Computed values

crystal & symmetry & system & functional & remark & result & measured \\
\hline
awaruite (Ni$_3$Fe) & - & lead on the nickel site (PbNi), sublattice concentration 1/24 & GGA-PBEsol & - & DOS near E$_F$ (about ±0.4 eV) 0.947 states/eV per atom; spin polarisation near the Fermi level -61.69 %; largest atomic spin magnetic moment 2.858 Bohr magnetons & - \\
InGaS$_3$ & #169 & niobium on the indium site (NbIn), sublattice concentration 1/6 & HSE & - & calculated widest gap in the density of states around E$_F$ 1.516 eV; calculated energy separation between the highest filled and lowest empty states 1.516 eV; total magnetic moment per cell 2 Bohr magnetons; largest atomic spin magnetic moment 1.276 Bohr magnetons & undoped InGaS3 (P61): band gap = 2.73 eV (imaging spectroscopic ellipsometry) \\
Ta2Sn & I4/mmm & Pb substituting for Ta, 1 in 18 & GGA-PBEsol & - & substitution energy 2.42 eV & - \\
Ag8Zn2Ga & C2/m & (001) surface, 12.2 Å film & HSE & - & calculated band gap E$_g$ 0.00 eV & - \\
Ta$_5$AlSi$_2$ & #140 & - & HSE & - & DOS near E$_F$ (about ±0.4 eV) 0.196 states/eV per atom; G$_{Hill}$ 149.8 GPa; E$_{Hill}$ 366.2 GPa; elastic stiffness coefficient c$_{11}$ 437.2 GPa; elastic stiffness coefficient c$_{12}$ 101.1 GPa; elastic stiffness coefficient c$_{13}$ 125.7 GPa & - \\
CaMg$_6$ZnO$_8$ & #123 & neutral vacancy on the magnesium sublattice (VMg) (site 1 of 3), 32-atom cell, chemical potentials of the pure elements & GGA-PBEsol & doubtful: it includes the strain energy of another functional's geometry & ΔE$_f$ 8.79 eV & - \\
Y$_4$Zn$_3$Ga & #166 & - & LDA & - & calculated band gap E$_g$ 0.00 eV & - \\
V$_2$Co$_2$Zn & #127 & neutral vanadium on the zinc site, simulation box of 30 atoms & r²SCAN & - & average outward displacement of the defect's nearest neighbors -0.011 angstrom; greatest distance moved by any host atom 0.054 angstrom & - \\
MoPt7 & I4/mmm & neutral Pt vacancy (next to 12 Pt), 40-atom cell & HSE & - & DOS near E$_F$ (about ±0.4 eV) 0.862 states/eV per atom & - \\
CaNiSi2 & Cmcm & (001) surface, 5.8 Å film & SevenNet-l3i5 (machine-learned potential) & - & surface energy γ 1.06 J/m² & - \\
Cd5STe3Se & Cm & - & GGA-PBEsol & - & formation enthalpy -0.33 eV/atom & - \\
beta-WP$_2$ & - & tin on the phosphorus site (SnP) (4-fold site), sublattice concentration 1/24 & LDA & doubtful: it includes the strain energy of another functional's geometry & substitution energy 2.21 eV & - \\
Rb$_2$ZnGe & #63 & - & PET-OMAD-S+D3(BJ) (machine-learned potential) & - & G$_{Hill}$ 9.67 GPa; E$_{Hill}$ 24.61 GPa; isotropic Poisson ratio (VRH) 0.272; longitudinal sound velocity v$_l$ (polycrystalline) 2.738 km/s; transverse sound velocity v$_t$ of the polycrystalline aggregate 1.532 km/s; θ$_D$ from the mean sound velocity 161.4 K & - \\
Li$_2$Ba$_2$ZrS$_5$(010) surface & #12 & 4.0 Å thick & r²SCAN & - & surface energy γ 0.51 J/m² & - \\
CoGaGe & #129 & - & HSE & - & magnetization M 0.26 μB per atom & - \\
Ti$_6$Al$_2$O & #225 & neutral vacancy on the titanium sublattice (VTi), 36-atom cell, chemical potentials of the pure elements & r²SCAN+D3(BJ)-ATM & - & ΔE$_f$ 2.67 eV & - \\
MnCoO4 & Imma & Fe substituting for Mn, 1 in 4 & r²SCAN+rVV10 & doubtful: it includes the strain energy of another functional's geometry & substitution energy 1.72 eV & - \\
Hf2Zn2Ga & Cmmm & (110) surface, 8.0 Å film & rev-vdW-DF2 & doubtful: it includes the strain energy of another functional's geometry & surface energy γ 2.14 J/m² & - \\
half-Heusler TiIrAs & - & - & HISS+SOC & - & calculated direct band gap 1.665 eV; hole effective mass m$_h$* harmonically averaged over directions 0.370 m_e & - \\
Hf$_2$S$_3$Se & #6 & isolated sheet, number of layers: 1 & HISS+SOC & - & calculated band gap E$_g$ 1.97 eV & - \\
Pt$_5$S$_4$Se$_5$Te & #156 & - & r²SCAN0 & doubtful: the k-points may have missed a band edge, or a crossing of bands & calculated widest gap in the density of states around E$_F$ 1.041 eV; calculated energy separation between the highest filled and lowest empty states 1.041 eV & - \\
TiMnIr2Co2Al2 & P-4m2 & neutral Co-on-Ti antisite, 32-atom cell, from the pure elements & MACE-MPA-0 (machine-learned potential) & - & ΔE$_f$ 1.94 eV & - \\
Mg$_2$MnPd$_3$(10$\bar{1}$0) surface & #164 & 11.4 Å thick & r²SCAN & not the ground state & WF 3.94 eV & - \\
Ti8AlC4 & C2/m & neutral H interstitial, 26-atom cell & r²SCAN+D3(BJ) & - & DOS near E$_F$ (about ±0.4 eV) 0.521 states/eV per atom & - \\
Mg3SnSTe2Se & Cm & - & OFR2 & - & calculated band gap E$_g$ 0.56 eV & - \\
Sc$_2$AlN$_3$(100) surface & #11 & 5.3 Å thick & GGA-PBEsol & - & WF 3.35 eV & - \\
ScAgZrS4 & Imma & neutral Ag vacancy, 28-atom cell, from the pure elements & HSE & doubtful: it includes the strain energy of another functional's geometry & ΔE$_f$ 1.75 eV & - \\
Ti$_4$Ru$_5$Ga(110) surface & #123 & 6.5 Å thick & HSE12s & - & calculated band gap E$_g$ 0.00 eV & - \\
InAl$_5$P$_3$As$_3$ & #156 & - & PET-OMAD-S (machine-learned potential) & - & bulk modulus B$_0$ 91 GPa & - \\
Pt6AuCu5 & Immm & neutral Cu vacancy (site 2 of 3), 36-atom cell, from the pure elements & HSE & doubtful: it includes the strain energy of another functional's geometry & ΔE$_f$ 1.65 eV & - \\
Hf3TiSe8 & P2/m & sheet, 1 layer & rVV10 & - & electron affinity 5.38 eV & - \\
6R-TaS$_2$ & #160 & tellurium on the sulfur site (TeS) (site 1 of 4), sublattice concentration 1/16 & PBEsol+D3(BJ) & doubtful: the cells may differ in a second way, such as a distortion that only some of them made, so their differences needn't come from the stated change & substitution energy 1.35 eV & - \\